In experiments on GdNaCs2F6 (Fm-3m), a = 9.125 Å (single crystal, 293 K, single-crystal X-ray diffraction). With PBE+U, we obtain for GdNaCs2F6 (Fm-3m, #225) a lattice constant a of 9.267 Å.

With DFT-PBE, we obtain for L12 Ni3Pt (Pm-3m) an elastic constant C12 of 165.0 GPa, an elastic constant C44 of 121.7 GPa, a largest spin moment on one atom of 0.719 μB, a Poisson's ratio (Hill average) of 0.306, a longitudinal speed of sound in a polycrystal of 5.075 km/s and a transverse speed of sound in a polycrystal of 2.682 km/s.

With PBE+D3(BJ), we obtain for ReTaSe4 (P-6m2, #187) a volume of 20.3 Å³ per atom.

With PBE+rVV10L, we obtain for SnCd2Te3 (I4/mmm) (remark: doubtful: it includes the strain energy of another functional's geometry) a formation energy of -0.29 eV per atom.

Calculations on WSSe (P-3m1, #164) with MACE-MPA-0+D3(BJ) (machine-learned potential) yield a shear modulus (Hill average) of 32.41 GPa, a Young's modulus (Hill average) of 83.17 GPa, an elastic constant C11 of 218.2 GPa, an elastic constant C12 of 36.19 GPa, an elastic constant C13 of 14.91 GPa and an elastic constant C33 of 79.38 GPa.

With DFT-PBE, we obtain for ordered AgCl0.5Br0.5 (R-3m, #166) ((0001)-plane biaxial strain: -3%) a lowest optical phonon at the zone centre (negative if imaginary) of 17.37 cm⁻¹.

Calculations on Ruddlesden-Popper Sr2ZrO4 (I4/mmm) (+1% uniaxial strain along [110]) with rigid-ion Morse (force field) yield a volume of 15.9 Å³ per atom.

With DFT (LDA), we obtain for a free-standing 2D crystal of ordered In0.5Ga0.5S a mean in-plane Young's modulus of the sheet of 70.97 N/m.

Calculations on ordered W0.5Mo0.5S0.5Se1.5 (P3m1, #156) (ε_[11-20] = +2%, uniaxial) with GFN1-xTB (tight binding) yield a hole mass (harmonic mean over directions) of 0.674 m_e, an energy relative to the unstrained cell of 3.385 meV/atom and a uniaxial stress, positive in tension of 2.825 GPa.

Measurements on BaCl2 (Pnma) find a bulk modulus of 47.2 GPa. Calculations on orthorhombic BaCl2 (Pnma) with PBE+D3(BJ) yield a bulk modulus of 32 GPa.

Calculations on Tl3AgNa4 (P-4m2, #115) with DFT-PBEsol (remark: doubtful) yield a density of states within about 0.2 eV of the Fermi level of 0.361 states/eV per atom.

Calculations on Pt5CoFe4 (P4/mmm, #123) (ε_[100] = -0.75%, uniaxial) with DFT-PBEsol yield a net magnetic moment of 1.51 μB per atom.

With HSEsol, we obtain for tetragonal PbTiO3 (P4mm) (-1.2% uniaxial strain along [100]) a calculated band gap of 3.14 eV.

Calculations on AlGaInP3 (Cm, #8) (under 4 GPa pressure) with RPBE+D3 yield a calculated smallest direct gap of 1.796 eV.

With DFT (LDA), we obtain for Al3P2As (Imm2, #44) a lattice constant a of 3.896 Å, a lattice constant b of 11.69 Å, a lattice constant c of 5.507 Å, a density of 2.885 g/cm³, a mean distance to the nearest neighbour of 2.369 Å and a shortest distance from P to its first shell of neighbours of 2.357 Å.

With PBE0, we obtain for In2AlAsSb2 (P3m1) a calculated band gap of 0.00 eV.